First-principles data

CuS$_3$Sc$_2$Se in P$\bar{6}$m2, -0.75% uniaxial strain along [11-20] by PBE+D3(BJ) → total magnetic moment per atom 0.05 Bohr magnetons per atom
H$_4$MgO$_4$Zn in P2/m, -1.2% biaxial strain in the (100) plane by HSE06@PBE → calculated minimum vertical band gap 5.283 eV
10H-CSi in P3m1 by DFT (PBEsol) → volume per atom 10.4 Å^3/atom [experimental value: volume 10.34 Å³/atom (diffraction)]
In$_4$Te$_2$SeS in P3m1, #156 by optB88-vdW → volume per atom 33.0 Å^3/atom
fluorite-type CoSi$_2$, +2% biaxial strain in the (001) plane, other dimensions held by GFN1-xTB (tight binding) (remark: without LO-TO splitting) → highest optical phonon frequency at Γ 304 cm-1
AgIn2Sn2 in I4/mmm, +2% uniaxial strain along [110] by DFT (PBEsol) → average Poisson strain -0.744 %
Pd2Au2In3Sn in Amm2 by WC → density of states within about 0.4 eV of the Fermi energy 0.341 states/eV per atom
BaCdSi$_2$ in Amm2 by DFT (PBEsol) (remark: without LO-TO splitting) → highest optical phonon frequency at Γ 365 cm-1